Calculated properties

We ran SCAN0 on ZnIr2Te4 (No. 227) and found that its computed smallest direct gap is 2.203 eV.
We ran HSE06 on In3AlAs2P2 (No. 42) and found that its computed smallest direct gap is 1.412 eV.
We ran HSE06 on AlB2PAs2 (Imm2) (+2% uniaxial strain along [010]) and found that its computed smallest direct gap is 1.952 eV.
When ordered MgSe0.25Te0.75 (No. 160) ((0001) biaxial strain, ε = -0.8%) is calculated with DSH, the computed smallest direct gap is 3.533 eV.
When NaTlZnS2 (No. 12) (at the lattice parameters of NaTlCdS2) is calculated with PBEsol, the computed smallest direct gap is 1.168 eV.
We ran HSE06 on BaMgTe2 (No. 166) and found that its computed smallest direct gap is 2.515 eV and its hole mass (harmonic mean over directions) is 0.313 m_e.
We ran HSE06 on HfZrN2O (I4mm) (+1% uniaxial strain along [110]) and found that its computed smallest direct gap is 2.877 eV.
We ran LDA on Al5PSb4 (R3m) and found that its computed smallest direct gap is 0.257 eV.
When MgTl2SiTe4 (No. 121) is calculated with LDA, the computed smallest direct gap is 0.296 eV.
We ran evGW@r²SCAN on pyrophyllite dehydroxylate (Al2Si4O11) ((001) biaxial strain, ε = +1.5%) and found that its computed smallest direct gap is 8.315 eV.
We ran GW (G0W0@HSE06) on CuCNSe (R3m) (on the lattice of CuCNS) and found that its computed smallest direct gap is 3.432 eV.
We ran PBEsol on KSrSb (P4/nmm) and found that its computed smallest direct gap is 1.216 eV.
We ran optB86b-vdW+U on CsZn2GaSe4 (No. 23) and found that its computed smallest direct gap is 1.460 eV.
We ran PBEsol on MgZn4S4Se (R3m) (+2% biaxial strain in the (0001) plane) and found that its computed smallest direct gap is 1.567 eV.
We ran r2SCAN on chalcostibite CuSbS2 (Pnma) and found that its computed smallest direct gap is 0.983 eV. Measurements on it find a smallest direct gap of 1.6 eV (300 K, optical absorption).
When ordered Ga0.4Al0.6N (No. 160) ((0001) biaxial strain, ε = -1.2%) is calculated with HLE17, the computed smallest direct gap is 3.469 eV. In experiments on Ga0.4Al0.6N (alloy, wurtzite, P63mc), the band gap is 4.72 eV (film, 295 K, optical transmission).
We ran MS2 on Cu2InGaS4 (No. 82) (under uniaxial strain of +1.5% in the [110] direction, other dimensions fixed) and found that its computed smallest direct gap is 0.596 eV.
We ran HSE06@PBE on LiBeAs (P4/nmm) (+3% biaxial strain in the (100) plane, other dimensions held) and found that its computed smallest direct gap is 1.764 eV.
When Mg2SiO4 (No. 164) (uniaxial strain ε = -2.4% along [1-100]) is calculated with HSE06, the computed smallest direct gap is 6.731 eV. As measured, unstrained Mg2SiO4 (forsterite, Pnma) has a band gap of 8.7 eV (300 K, normal-incidence specular reflectance).
We ran PBEsol on Be3Cd2Zn2S7 (No. 160) (at the lattice parameters of Be3Cd2Zn2Se7) and found that its computed smallest direct gap is 1.536 eV.
We ran HSE12 on Ac2SeSBr2 (P-4m2) (+1% biaxial strain in the (001) plane) and found that its computed smallest direct gap is 4.454 eV.
When wurtzite MgTe is calculated with rMGGAC, the computed smallest direct gap is 4.127 eV. Experimentally, it has a band gap of 3.49 eV (β, wurtzite, direct).
When Mg2C (Fm-3m) (+2.25% biaxial strain in the (110) plane) is calculated with HSE06, the computed smallest direct gap is 1.959 eV.
When La2O2Se (No. 139) is calculated with HSE06, the computed smallest direct gap is 3.607 eV.